DFT results

r2SCAN+D3(BJ) gives Ti$_2$TaS$_5$Se (space group P3m1) (3 GPa) a cell parameter a of 3.372 Å, a cell parameter along the c axis of 16.79 Å, a density ρ of 5.184 g/cm³, an average nearest-neighbour interatomic distance of 2.431 Å, a d$_{min}$(Ti–first shell) of 2.398 Å and a longest Ti–neighbour distance in the first coordination sphere of 2.408 Å.

PBEsol predicts that InS (space group Pnnm) has a mean atomic volume of 23.1 Å³ per atom. As measured, it has a volume of 23.29 Å³/atom (diffraction).

r2SCAN predicts that the strontium copper oxide Sr$_2$CuO$_3$ (space group Immm) (ε$_{biax}$ = -1.2% in the (001) plane) has a mean atomic volume of 14.2 Å³ per atom. Experiment gives unstrained Sr2CuO3 (Immm) a volume of 14.54 Å³/atom (diffraction).

MS1 gives the barium zirconium tungsten oxide BaZrWO$_6$ (space group P312) a mean atomic volume of 16.1 Å³ per atom.